DFT results

* trigonal yttrium oxyfluoride: GW (G0W0@PBE) calculated bandgap 7.2 eV [observed: band gap 7.2 eV (powder)]
* PtIrMoW (space group Pmm2, no. 25): PBEsol Poisson's ratio ν_H in the Hill approximation 0.260, v_L (polycrystal) 5.618 km s⁻¹, transverse acoustic velocity v_T in polycrystalline form 3.201 km s⁻¹, Debye characteristic temperature from elastic data 431.8 K
* CuBa2O2I (space group R-3m, no. 166): LDA (remark: doubtful: it includes the strain energy of another functional's geometry) formation energy from the elements -2.2 eV/atom
* Ca4TeS3 (space group Pm-3m, no. 221): LDA (remark: doubtful: it includes the strain energy of another functional's geometry) ΔE_mix vs. Fm-3m CaS and Fm-3m CaTe 97.72 meV atom⁻¹
* Ti2HfC3 (space group I4/mmm): PBEsol bulk modulus 254 GPa
* rocksalt yttrium arsenide, -4.5% biaxial strain in the (001) plane, other dimensions held: r²SCAN (remark: doubtful) ħω_p,ab 2.387 eV
* magnesium antimonide (Mg3Sb2) (space group P-3m1, no. 164): PBEsol c44 15.84 GPa, Poisson's ratio ν_H in the Hill approximation 0.322, v_L (polycrystal) 4.145 km s⁻¹, transverse acoustic velocity v_T in polycrystalline form 2.123 km s⁻¹, Debye characteristic temperature from elastic data 239.5 K [observed: longitudinal speed of sound 3.794 km/s (polycrystal, resonant ultrasound spectroscopy), transverse speed of sound 1.98 km/s, Debye temperature 241 K (single crystal, calorimetric, T^3 term of low-temperature heat capacity)]
* SnAuLu (space group F-43m, no. 216): PBEsol bulk modulus 96 GPa
* magnesium germanium nitride (MgGeN2) (space group P3m1, no. 156): HSE06 calculated bandgap 1.4 eV [observed: MgGeN2 (Pna21): band gap 4.28 eV (film, optical transmittance)]
* aluminum arsenide (AlAs): PBE calculated bandgap 1.5 eV [observed: band gap 2.17 eV (300 K, indirect)]
* zinc selenide (ZnSe): PBE0@PBE calculated lowest direct bandgap 3.104 eV [observed: band gap 2.58 eV (sphalerite, at Γ)]
* AlInN2 (space group R-3m, no. 166), +1% biaxial strain in the (0001) plane: PBEsol volume per atom 11 Å^3/atom